DFT results

HSE06 predicts that Fe₄Ni₅Pt (space group Amm2, No. 38) has a density of states within about 0.2 eV of the Fermi level of 0.261 states/eV per atom, a spin polarisation near the Fermi level of -13.99 % and a largest spin moment on one atom of 3.357 μB.
Experiment gives unstrained ZnTe (P63mc) a volume of 27.59 Å³/atom (diffraction). PBEsol predicts that hexagonal ZnTe (space group P6₃mc, No. 186) (biaxial ε∥ = +1.5%, (11-20) plane) has a volume of 28.3 Å³/atom.